Computed values

According to DFT-PBEsol, rock salt SrSe (space group Fm-3m, #225) has a length of lattice vector a of 6.204 angstrom, a ρ of 4.633 g/cm³, a mean NN distance of 3.102 angstrom and a Se–neighbour distance averaged over the 6 closest atoms of 3.102 angstrom. As measured, it has a = 6.23 Å (cF8) and a density of 4.54 g/cm³.

At the DFT-PBEsol level, tetragonal CdZnSe2 (space group P-4m2, #115) (P = 6 GPa) shows a length of lattice vector a of 4.002 angstrom, a unit-cell parameter c of 5.778 angstrom, a ρ of 6.024 g/cm³, a mean NN distance of 2.429 angstrom, a minimum first-shell coordination distance d_min of Zn of 2.388 angstrom and a distance from Zn to its farthest first-shell neighbor of 2.388 angstrom.

At the DFT-PBEsol level, hcp Ti (-3.6% biaxial strain parallel to (0001)) shows a length of lattice vector a of 2.798 angstrom, a unit-cell parameter c of 4.736 angstrom, a ρ of 4.953 g/cm³, a mean NN distance of 2.798 angstrom, a minimum first-shell coordination distance d_min of Ti of 2.798 angstrom and a distance from Ti to its farthest first-shell neighbor of 2.866 angstrom. Measurements on unstrained Ti (P63/mmc) find a density of 4.5 g/cm³ (298 K). Measurements on unstrained Ti (α, hexagonal, P63/mmc) find a = 2.95 Å.

According to DFT-PBEsol, orthorhombic HfPdSi (space group Pnma, #62) has a length of lattice vector a of 6.523 angstrom, a b-axis length of 3.848 angstrom, a unit-cell parameter c of 7.521 angstrom, a ρ of 11.01 g/cm³ and a mean NN distance of 2.547 angstrom. As measured, it has a = 6.57, b = 3.874, c = 7.565 Å (diffraction, on the paper's own axes).

According to DFT-PBEsol, hexagonal Na3P (space group P6_3/mmc, #194) (+2% biaxial strain parallel to (0001)) has a length of lattice vector a of 5.014 angstrom, a unit-cell parameter c of 8.717 angstrom, a ρ of 1.749 g/cm³, a mean NN distance of 2.872 angstrom, a minimum first-shell coordination distance d_min of Na of 2.865 angstrom and a distance from Na to its farthest first-shell neighbor of 3.257 angstrom. In experiments on unstrained Na3P (Na3As type, P63/mmc), a = 4.98, c = 8.8 Å. In experiments on unstrained Na3P (hexagonal, P63/mmc), the density is 1.74 g/cm³ (calculated density).

At the DFT-r2SCAN level, tetragonal K2PdBr4 (space group P4/mmm, #123) shows a length of lattice vector a of 7.445 angstrom, a unit-cell parameter c of 4.294 angstrom, a ρ of 3.518 g/cm³, a mean NN distance of 2.729 angstrom, a minimum first-shell coordination distance d_min of Br of 2.460 angstrom and a distance from Br to its farthest first-shell neighbor of 2.460 angstrom. Experiment gives K2PdBr4 (P4/mmm) a = 7.403, c = 4.293 Å and a density of 3.559 g/cm³.

According to DFT-r2SCAN, tetragonal K2PtBr4 (space group P4/mmm, #123) has a length of lattice vector a of 7.407 angstrom, a unit-cell parameter c of 4.334 angstrom, a ρ of 4.141 g/cm³, a mean NN distance of 2.725 angstrom, a minimum first-shell coordination distance d_min of K of 3.403 angstrom and a distance from K to its farthest first-shell neighbor of 3.403 angstrom. Measurements on it find a = 7.35, c = 4.326 Å (cell quoted from ICSD 6063).

According to DFT-PBEsol, rock-salt RbCl (space group Fm-3m) (at 1 GPa) has a length of lattice vector a of 6.426 angstrom, a ρ of 3.026 g/cm³, a mean NN distance of 3.213 angstrom, a minimum first-shell coordination distance d_min of Rb of 3.213 angstrom, a distance from Rb to its farthest first-shell neighbor of 3.213 angstrom and a volumetric strain of -5.197 %. In experiments on RbCl (Fm-3m) at ambient pressure, a = 6.55 Å. In experiments on RbCl (NaCl type, Fm-3m) at ambient pressure, the density is 2.76 g/cm³.